We ran PET-MAD-S 1.6 (machine-learned potential) on Ti3WC4 (I4/mmm) and found that its volume is 10.2 Å³/atom.

We ran hybrid DFT (HSE06) on Ag2MgSiTe4 (I-4) and found that its bulk modulus is 41 GPa.

When Cd3ZnMg2S2Se4 (P1) is calculated with r2SCAN+SOC (remark: doubtful: it includes the strain energy of another functional's geometry), the energy of mixing from MgCd2SSe2 and MgZn2SSe2 in the Cmc21 structure is 3.475 meV/atom.

We ran DFT (r2SCAN) on AlZnAsS (R3m) (+2% biaxial strain in the (10-10) plane) and found that its calculated smallest direct gap is 1.552 eV.

We ran PET-MAD-S 1.6 (machine-learned potential) on BaLi2SbP (I4mm) and found that its formation energy is -0.97 eV/atom.

We ran DFT (r2SCAN) on TaW (Fd-3m) (on the lattice of WMo) and found that its calculated band gap is 0.00 eV.

We ran SevenNet-0 (machine-learned potential) on NbRhPtAg (I-4m2) and found that its shear modulus (Hill average) is 36.96 GPa, its Young's modulus (Hill average) is 104.7 GPa, its elastic constant C11 is 241.3 GPa, its elastic constant C12 is 168.0 GPa, its elastic constant C13 is 206.7 GPa and its elastic constant C33 is 253.3 GPa.

When CdSr2Sb2 (Cmc21) (-0.5% uniaxial strain along [001]) is calculated with DFT (PBEsol), the calculated smallest direct gap is 0.673 eV.

When SnRhMnTi (F-43m) is calculated with HSE12, the volume is 14.6 Å³/atom.

We ran DFT (r2SCAN) on Ni3LaSi (P4mm) and found that its formation energy is -0.50 eV/atom.

We ran LAK on RhPdSrGe2 (I-4m2) and found that its volume is 20.3 Å³/atom.

We ran DFT (r2SCAN) on La2Fe2Al2C (C2/m) and found that its lowest optical phonon at the zone centre (negative if imaginary) is 104.1 cm⁻¹.

We ran MACE-MPA-0+D3(BJ) (machine-learned potential) on GaInS3 (Cmc21) and found that its highest zone-centre vibration of the computed cell is 370.3 cm⁻¹.

When Co2TaMg (P4/mmm) (-0.8% biaxial strain in the (001) plane) is calculated with DFT (LDA), the calculated band gap is 0.00 eV.

When GaY3Se2 (Immm) is calculated with DFT (PBEsol), the calculated band gap is 0.00 eV.

We ran DFT (PBEsol) on MgO2 (Pa-3) (-1% biaxial strain in the (001) plane) and found that its calculated band gap is 3.88 eV. In experiments on MgO2 (Pa-3), the optical gap is 4.41 eV (nanostructure, UV-Vis absorption).